r2SCAN-L predicts that Be₃HgS₄ (P-43m) has a hole effective mass (harmonic mean over directions) of 0.558 m0. DFT-HSE06 predicts that ZnCdSe4 (P21/c) (+2.25% shear strain between [001] and [010]) has a theoretical E_g of 1.57 eV. HSE12s predicts that Ti3C2O (C2/m) has an average volume per atom of 9.8 A^3/atom. DFT-PBEsol predicts that Ga4N3P (Amm2) has an average volume per atom of 13.4 A^3/atom. PET-OMat-S (machine-learned potential) predicts that Ni₂AuTe₆ (P-31m) has a lowest optical phonon frequency at Γ (imaginary shown as negative) of 46.11 cm^-1. HSE06+D3 gives C₆H₂Cl₂O₄ (P2₁/c) an average volume per atom of 12.7 A^3/atom. In experiments on it, the volume is 12.31 Å³/atom (100 K, diffraction). GAM predicts that BiInF₆ (R-3) (remark: doubtful: it relaxed to a cell whose proportions differ from the given one's by over 8%) has a hole effective mass (harmonic mean over directions) of 1.596 m0, a G_VRH of 13.90 GPa, a VRH-averaged elastic modulus E of 28.65 GPa, a second-order elastic constant C11 of 25.83 GPa and a second-order elastic constant C12 of -9.93 GPa. mBJ predicts that Ga₄BAs₃Sb₂ (Cm) has a theoretical smallest valence-to-conduction band gap at the same k-point of 1.061 eV. r2SCAN+rVV10 gives C10H10Cl2HgN6O2 (P-1) (at 1.5 GPa) an effective mass of electrons of 5.21 m0. DFT (LDA) gives FePt₄PdP (P4/mmm) a density of states N(E) averaged over approximately E_F ± 0.4 eV of 0.577 states/eV per atom and a maximum local spin moment of 3.379 μB. DFT-r2SCAN gives Au4Ag4Si (I4/mmm) an E_form of 0.04 eV atom⁻¹. rev-vdW-DF2 predicts that Mo₄S₅Se₂Te (P3m1) (remark: doubtful: so small a gap may close between the k-points) has a theoretical E_g of 0.03 eV. BEEF-vdW predicts that Al2B4N3As3 (Amm2) has an average volume per atom of 15.6 A^3/atom. DFT-HSE06 gives NaRhS₂ (P-3m1) a theoretical E_g of 2.12 eV. DFT-r2SCAN predicts that NaH₆PO₆ (P2₁2₁2₁) (2.5 GPa) has a lowest optical phonon frequency at Γ (imaginary shown as negative) of 69.48 cm^-1, a ⟨ε_∞⟩ of 2.253 and an orientationally averaged refractive index in the long-wavelength limit of 1.501. In experiments on NaH6PO6 (orthorhombic, P212121) at ambient pressure, the refractive index is 1.4629 (single listed value). DFT-PBEsol predicts that CuAu3Ag2In4Sn2 (Amm2) has a frequency of the highest optical mode at Γ in the computed cell of 186.8 cm^-1.